Formula, Space group, Case, lab value, Theory, Remark, Result
tetragonal PbBi2SnO6 (lead bismuth tin oxide), "P4/mmm, #123", -, -, GGA-PBEsol, -, volume 16 Å³/atom
CsCl-type NiTi, -, at 9 gigapascals, -, PET-MAD-S 1.6 (machine-learned potential), without LO-TO splitting, highest zone-center phonon 233 cm-1
orthorhombic intermetallic Fe2NiSn, "Ama2, #40", -, -, GGA-PBEsol, -, magnetic moment 1.2 μB/atom
rhombohedral intermetallic YFe3, "R-3m, #166", biaxially strained by -0.8% in the (0001) plane, -, GGA-PBE, -, strain normal to the (0001) plane 0.517 %
rhombohedral CSiTiW, "R3m, #160", -, -, rSCAN, -, computed band gap 0.0 eV
orthorhombic WTiMo2Te8 (tungsten titanium molybdenum telluride), "Pmm2, #25", -1.5% [100] uniaxial strain, -, rev-vdW-DF2, -, computed band gap 0.0 eV
triclinic FHfN, "P-1, #2", "+2% equibiaxial strain in (001), other strain components zero", -, HSE06@PBE, -, computed band gap 4.1 eV
monoclinic ordered MgSe0.4Te0.6, "C2/m, #12", sheared by +1.12% between the [100] and [010] axes, -, GGA-PBE, -, lowest optical phonon at the zone centre (negative if imaginary) 37.60 cm⁻¹
LiCl, P63mc, -, "LiCl (Fm-3m): density = 2.068 g/cm³ (single crystal, 295 K); LiCl (P63mc): a = 3.852, c = 6.118 Å (film, 223 K, powder X-ray diffraction)", GGA-PBE, -, density 1.674 g/cm³; mean distance to the nearest neighbour 2.389 Å; lattice constant a 3.930 Å; lattice constant c 6.288 Å; shortest distance from Li to another atom 2.389 Å
trigonal ordered CuAl0.5Ga0.5O2, "P312, #149", -, -, SCAN, doubtful: it includes the strain energy of another functional's geometry, energy relative to the P-3m1 order -4.881 meV/atom
monoclinic MnFeB2 (manganese iron boride), "P21/m, #11", biaxially strained by +0.5% in the (001) plane, -, GGA-PBE, -, computed band gap 0.0 eV
tetragonal Fe3Co3Ga2C (iron cobalt gallium carbide), "P4mm, #99", biaxially strained by -1% in the (001) plane, -, GGA-PBEsol, -, density of states within about 0.2 eV of the Fermi level 0.720 states/eV per atom; spin polarisation near the Fermi level -64.10 %; largest spin moment on one atom 2.437 μB
CrSBr, Pmmn, -, "optical gap = 1.34 eV (295 K, exciton resonance from polarised reflectance)", HSE03, -, computed band gap 1.5 eV
triclinic NaMnO2 (sodium manganese oxide), "P-1, #2", -, NaMnO2 (C2/m): volume = 10.70 Å³/atom (diffraction), GGA-PBEsol, -, volume 11 Å³/atom
orthorhombic intermetallic Ag2NiSn, "Pmmn, #59", at 20 gigapascals, -, WC, -, density of states within about 0.2 eV of the Fermi level 0.359 states/eV per atom
orthorhombic ScPb2TaO6 (scandium lead tantalum oxide), "Pmm2, #25", biaxially strained by -1% in the (001) plane, -, GGA-PBEsol, -, "energy relative to the unstrained cell 2.765 meV/atom; mean in-plane stress, positive in tension -3.049 GPa"
monoclinic ordered NbAs0.75P0.25, "C2, #5", "+1.6% equibiaxial strain in (010), other strain components zero", -, GGA-PBEsol, -, "energy relative to the unstrained cell 11.54 meV/atom; mean in-plane stress, positive in tension 6.900 GPa"
orthorhombic SeTe2Zn3, "Imm2, #44", -, -, MACE-MPA-0 (machine-learned potential), -, formation energy -0.6 eV/atom
rock-salt CaS, Fm-3m, -1% uniaxial strain along [001], -, GGA-PBEsol, doubtful: it includes the strain energy of another functional's geometry, energy relative to the unstrained cell -1.635 meV/atom
BiSbTe3, -, "freestanding sheet, +1.5% equibiaxial in-plane strain", -, GGA-PBEsol, -, mean distance to the nearest neighbour 3.035 Å; height between the outermost atoms 7.346 Å; shortest distance from Sb to its first shell of neighbours 2.971 Å; longest distance from Sb to its first shell of neighbours 3.189 Å
trigonal TiTaNbC3 (titanium tantalum niobium carbide), "P3m1, #156", in the VTaNbC3 lattice, -, r²SCAN, -, mean distance to the nearest neighbour 2.179 Å; mean distance from the Ti site to its 6 nearest neighbours 2.167 Å
rhombohedral ordered Cs0.5K0.5Cl, "R-3m, #166", -, -, HSE06@PBE, -, computed smallest direct gap 6.343 eV
trigonal Pb3S2Se, "P-3m1, #164", +1.5% [0001] uniaxial strain, -, GGA-PBE, -, volume 28 Å³/atom
monoclinic FeCoB2 (iron cobalt boride), "P21/m, #11", +3% [100] uniaxial strain, -, GGA-PBE, -, "density of states within about 0.2 eV of the Fermi level 0.631 states/eV per atom; spin polarisation near the Fermi level -67.03 %; largest spin moment on one atom 1.124 μB; energy relative to the unstrained cell 6.368 meV/atom; uniaxial stress, positive in tension 8.538 GPa"
VH2, Fm-3m, on the lattice of TiH2, -, GGA-PBEsol, -, mean distance to the nearest neighbour 1.895 Å; mean distance from the V site to its 8 nearest neighbours 1.895 Å
tetragonal Sr2ZrSnO6 (strontium zirconium tin oxide), "P4/m, #83", -, -, MACE-MPA-0 (machine-learned potential), -, lowest optical phonon at the zone centre (negative if imaginary) 37.61 cm⁻¹
LaScAl2O6, Imm2, -, -, GGA-PBEsol, -, lowest optical phonon at the zone centre (negative if imaginary) -124.0 cm⁻¹; mean electronic relative permittivity 4.622; long-wavelength refractive index (mean over directions) 2.150
cubic pyrochlore Ca2O7Ta2, -, -, -, SCAN, -, computed band gap 2.6 eV
trigonal CN5Nb5Zr, "P3m1, #156", at 8 gigapascals, -, TPSS, -, density of states within about 0.4 eV of the Fermi level 0.394 states/eV per atom
orthorhombic ordered Sn0.75Si0.25O2, "Cmmm, #65", at 5 gigapascals, -, GGA-PBE, -, volume 11 Å³/atom
rhombohedral InSe (indium selenide), "R3m, #160", at 1.5 gigapascals, "InSe (rhombohedral, R3m) at ambient pressure: smallest direct gap = 1.35 eV", PBE+D3(BJ), -, computed smallest direct gap 0.393 eV
monoclinic InGaSe3 (indium gallium selenide), "C2/m, #12", -, -, GGA-PBEsol, -, lowest optical phonon at the zone centre (negative if imaginary) -39.95 cm⁻¹